Simulation summary

Cr3Si (Pm-3n), -2.4% biaxial strain in the (001) plane | DFT (r2SCAN) | density of electronic states g(E) within roughly 0.2 eV on either side of the Fermi level 0.619 states/eV per atom | energy relative to the unstrained structure 25.73 meV per atom | half-trace of the in-plane stress tensor (compression negative) -15.99 GPa
Al2Ru3Mo (P4/mmm) | AM05 (remark: without LO-TO splitting) | highest phonon wavenumber at q = 0 (without LO–TO splitting) 360 cm⁻¹
zinc hexafluorotitanate (Fm-3m) | HISS | calculated Eg 7.79 eV
CoSrSi6 (P4/mmm) | vdW-DF2 | density of electronic states g(E) within roughly 0.2 eV on either side of the Fermi level 0.249 states/eV per atom
ordered Ga0.5Al0.5As (Pmm2) | r2SCAN-L | calculated Eg^dir 1.378 eV
barium digermanate (C2/c) | hybrid DFT (HSE06) | calculated Eg^dir 4.060 eV
ordered GaAs0.25P0.25Sb0.5 (I-4), uniaxial [100] strain of +1% | PET-OMAD-S (machine-learned potential) | mean atomic volume 24.7 Å³ per atom
GaAuMg4 (I422), in the Mg4CuGa lattice | PET-OMat-S (machine-learned potential) | frequency of the lowest Γ-point optical mode (negative values denote imaginary frequencies) 87.75 cm⁻¹
Sn3NiLa2 (Pmm2) | DFT (r2SCAN) | ΔEf -0.69 eV per atom
CaSbO2Cl (P2_1/m), (001)-plane biaxial strain: -2% | GW (G₀W₀@HSE06) | calculated Eg^dir 5.899 eV
ordered Ba2Si0.5Ge0.5S2Se2 (Pm), uniaxial [010] strain of +0.75% | hybrid DFT (HSE06) | calculated Eg^dir 3.175 eV
Rb3CdH5 (I4/mcm), +2.4% biaxial strain in the (001) plane | DFT (PBEsol) | frequency of the lowest Γ-point optical mode (negative values denote imaginary frequencies) 25.42 cm⁻¹ | orientationally averaged electronic relative permittivity εr,∞ 3.188 | long-wavelength index of refraction (isotropic average) 1.785 | linear birefringence (e-ray index minus o-ray index) 0.024
hexagonal lanthanum oxide | DFT (r2SCAN) (remark: without LO-TO splitting) | highest phonon wavenumber at q = 0 (without LO–TO splitting) 441 cm⁻¹ [lab value: highest zone-centre phonon 408 cm⁻¹ (single crystal, Raman spectroscopy)]
Al7As5Sb2 (R3m), at 3 GPa | hybrid DFT (HSE06) | frequency of the lowest Γ-point optical mode (negative values denote imaginary frequencies) 36.34 cm⁻¹
ScNbO4 (Pnc2) | DFT (PBEsol) | Voigt–Reuss–Hill shear modulus 65.92 GPa | E_VRH 174.5 GPa | polycrystalline Poisson's ratio ν (Hill average) 0.324 | longitudinal wave speed cL in a polycrystal 7.226 km s⁻¹ | transverse acoustic velocity vT in polycrystalline form 3.691 km s⁻¹
Ca3MgCdAl (I4/mmm) | hybrid DFT (HSE06) | ΔEf -0.19 eV per atom
AuNiRhTa (I-4m2) | DFT (PBEsol) | ΔEf -0.34 eV per atom
MgTi2 (I4/mmm) | LDA+SOC | frequency of the lowest Γ-point optical mode (negative values denote imaginary frequencies) 151.6 cm⁻¹
tantalum phosphide (Pnma) | DFT (r2SCAN) | frequency of the lowest Γ-point optical mode (negative values denote imaginary frequencies) 94.55 cm⁻¹
SnZn2Cd3 (P4/mmm) | DFT (r2SCAN) | mean atomic volume 20.4 Å³ per atom
RhRbO2 (R-3m) | DFT (PBEsol) | long-wavelength index of refraction (isotropic average) 2.682
SrPtMg2Si (I4mm) | hybrid DFT (HSE06) | density of electronic states g(E) within roughly 0.2 eV on either side of the Fermi level 0.299 states/eV per atom
ordered Cs0.5K0.25Rb0.25CaSb (I4mm) | PET-OMat-S (machine-learned potential) | ΔEf -0.81 eV per atom
corundum-type indium oxide (R-3c), (11-20)-plane biaxial strain: -1.5% | DD-RSH-CAM+SOC | calculated Eg^dir 3.880 eV [lab value: unstrained In2O3 (cubic, Ia-3): band gap 2.8 eV]